First-principles data

1. Be3N2 (space group Cmc21): r2SCANh V/N 10.4 Å^3/atom; vs experimental value: Be3N2 (Ia-3): volume = 6.75 Å³/atom (diffraction)
2. TiAu₄ (space group #62): DFT (r2SCAN) V/N 17.0 Å^3/atom
3. MnO (space group Pca21): hybrid DFT (HSE06) V/N 13.6 Å^3/atom; vs experimental value: MnO (Fm-3m): volume = 10.99 Å³/atom (diffraction)
4. Y3O4 (space group C2/m): DFT (r2SCAN) V/N 15.0 Å^3/atom
5. Fe3(BO3)2 (space group Pnnm): r2SCAN+U V/N 9.9 Å^3/atom
6. CuSn₃As₅ (space group #11): r2SCAN+rVV10 V/N 22.2 Å^3/atom
7. Nb3C (space group I4/mmm): DFT (r2SCAN) V/N 15.3 Å^3/atom
8. Cs₃Sb₂Br₉ (space group #164): r2SCAN+rVV10 V/N 36.6 Å^3/atom; vs experimental value: volume = 37.80 Å³/atom (diffraction)